Computed values

1. CaTeF6 (Fm-3m): r2SCAN+D3(BJ) calculated band gap 4.87 eV
2. bismuth-I: mBEEF calculated band gap 0.00 eV [lab value: smallest direct gap = 0.01 eV (0 K, L-point gap of a semimetal, indirect band overlap)]
3. Al$_{3}$BP$_{3}$Sb (Pmm2), at the lattice parameters of Al$_{3}$BP$_{3}$As: HSE06 hybrid DFT calculated band gap 0.00 eV
4. Nb$_{4}$V$_{2}$Mo$_{3}$ (P-3m1): HSE06 hybrid DFT calculated band gap 0.00 eV
5. CuSnSb (Pmn21): MS-PBEl calculated band gap 0.00 eV
6. gallium phosphate (I-4): HISS calculated band gap 7.84 eV [lab value: GaPO4 (P3121): band gap = 7.1 eV]
7. NaBC (P63/mmc), -1.5% biaxial strain in the (0001) plane: HSE06 hybrid DFT calculated band gap 1.67 eV
8. In$_{4}$NAs$_{3}$ (Cm): r2SCAN meta-GGA calculated band gap 0.00 eV
9. In$_{4}$Ga$_{3}$AlSb$_{8}$ (P-4m2): evGW@r2SCAN calculated band gap 0.69 eV
10. BaB$_{2}$ZrO$_{6}$ (R-3): HSE06 hybrid DFT calculated band gap 6.17 eV
11. MoN2 (P63/mmc): r2SCAN+rVV10 calculated band gap 1.24 eV
12. Mg5ZnO6 (P-6m2): LDA+U calculated band gap 2.96 eV